compound  space group  case  functional  remark  result  experiment
HfCo₂  Fd3̄m  P = 3 GPa  PBE  -  volume 13.2 A^3/atom  HfCo2 (Fd-3m) at ambient pressure: volume 13.68 Å³/atom (diffraction)
NbVS₂Se₂  P3m1  P = 1.5 GPa  PBE+D3(BJ)  -  volume 18.4 A^3/atom  -
AlNb3  Fm-3m  -  PBEsol  -  bulk modulus B 171 GPa  AlNb3 (Pm-3n): bulk modulus 177 GPa (powder)
2H-gold  -  -  LDA  -  computed energy band gap 0.00 eV  Au (Fm-3m): band gap 0 eV (a metal, no gap)
zinc-blende silicon carbide  -  -  r2SCAN  -  volume 10.4 A^3/atom  volume 10.35 Å³/atom (diffraction)
InGaAl₂O₆  R3  biaxial ε_∥ = -1.6%, (0001) plane  PET-OMat-S (machine-learned potential)  -  volume 9.9 A^3/atom  -
ordered Si₀.₅Ge₀.₂₅Sn₀.₂₅  P4̄m2  [001] axis strained uniaxially by -2%  MACE-MPA-0 (machine-learned potential)  without LO-TO splitting  highest phonon wavenumber at q = 0 (without LO–TO splitting) 319 cm-1  -
Co₂PtPd  Cmmm  [001] axis strained uniaxially by +1%  PET-OMat-S (machine-learned potential)  -  uniaxial normal stress (compression negative) 2.556 GPa  -
WMo₂C₃  P6̄m2  [11̄00] axis strained uniaxially by +2%  r2SCAN  -  mean strain normal to the load axis -0.392 %  -
AuInCo₄Se₈  F4̄3m  -  r2SCAN  doubtful: it includes the strain energy of another functional's geometry  formation enthalpy -0.35 eV/atom  -
HfVSe₄  P3̄m1  biaxial ε_∥ = +2%, (0001) plane  PBE+D3(BJ)  -  volume 22.1 A^3/atom  -
ZrTi₆N₇  C2/m  biaxial ε_∥ = -0.8%, (001) plane  PBEsol  -  density of states within about 0.4 eV of the Fermi energy 0.389 states/eV per atom; strain energy 2.323 meV/atom; mean in-plane stress (negative in compression) -4.737 GPa  -
Sr₂FeTaO₆  P4/mmm  uniaxial ε_[100] = +1.5%, ε_⊥ = 0  PBEsol  -  net spin moment 0.36 Bohr magnetons per atom  -
Hf4Mo3C3N4  I4mm  -  LDA  doubtful: it includes the strain energy of another functional's geometry  formation enthalpy -0.99 eV/atom  -
Ta3Ti2C5  C2/m  -  PBEsol  doubtful: it includes the strain energy of another functional's geometry  formation enthalpy -0.82 eV/atom  -
Ga₂InAlP₄  P3m1  P3m1-type order, 40% pairs of dissimilar atoms  GFN1-xTB (tight binding)  -  volume 23.0 A^3/atom  -
ZnCd3O4  P-43m  -0.5% biaxial strain in the (001) plane  PBE  -  density 6.233 g cm⁻³; average nearest-neighbor distance 2.087 Å; minimum first-shell coordination distance d_min of O 2.010 Å; longest O bond length in the first coordination shell 2.216 Å; perpendicular strain ε_⊥ along the (001) normal 0.822 %  -
Ca₂ZrSnO₆  P4/mmm  -  vdW-DF-cx  doubtful  m_h* (harmonic average over directions) 1.186 m0  -
rock-salt CaTe  Fm-3m  -  HSE06@PBE  -  computed energy band gap 2.33 eV  optical gap 4.1 eV
cubic cesium lead iodide  -  -  PBEsol  -  formation enthalpy -1.17 eV/atom  CsPbI3 (Pnma): formation enthalpy -538.9 kJ/mol (solution calorimetry in DMSO)
NbW₂Mo₃S₆Se₆  P6̄2m  [0001] axis strained uniaxially by -3%  rev-vdW-DF2  -  mean strain normal to the load axis 0.195 %  -
tetragonal perovskite barium titanate  -  (110)-plane biaxial strain: +2%, cell clamped out of plane  MACE-MPA-0+D3(BJ) (machine-learned potential)  -  strain energy 9.548 meV/atom; mean in-plane stress (negative in compression) 5.492 GPa  -
Zr3GeO8  Cmmm  on the lattice of Sn3GeO8  PBE  -  bulk modulus B 225 GPa  -
Bi₂TiAlO₆  R3  -  PBEsol  -  density of states within about 0.2 eV of the Fermi energy 0.328 states/eV per atom  -
Ta₂NbMoCo₈  P3m1  -  PBE  -  net spin moment 0.47 Bohr magnetons per atom  -
TiW₂NbSi₄  Pmm2  uniaxial ε_[100] = +2.4%, ε_⊥ = 0  PBE  -  density of states within about 0.2 eV of the Fermi energy 0.502 states/eV per atom; strain energy 5.659 meV/atom; uniaxial normal stress (compression negative) 5.014 GPa  -
In₃NPAs  P3m1  -  LAK  -  density of states within about 0.2 eV of the Fermi energy 0.099 states/eV per atom  -
RhCo₄Ni  P3m1  [11̄00] axis strained uniaxially by +1.5%  PBEsol  -  computed energy band gap 0.00 eV  -
CuY2SnS6  P-6m2  -  PET-OMat-S (machine-learned potential)  without LO-TO splitting  highest phonon wavenumber at q = 0 (without LO–TO splitting) 391 cm-1  -
ScTeCl  -  two-dimensional (2D) nanosheet, in-plane ε_xx = ε_yy = +3%  PBE  -  lowest zone-center optical phonon frequency (negative if imaginary) 109.7 cm-1  -
InAl₂N₃  P3m1  uniaxial ε_[11̄00] = -3%, ε_⊥ = 0  HSE06@PBE  -  computed energy band gap 1.50 eV  -
RuSbAs  Pmn2₁  -  PET-OMat-S (machine-learned potential)  without LO-TO splitting  highest phonon wavenumber at q = 0 (without LO–TO splitting) 266 cm-1  -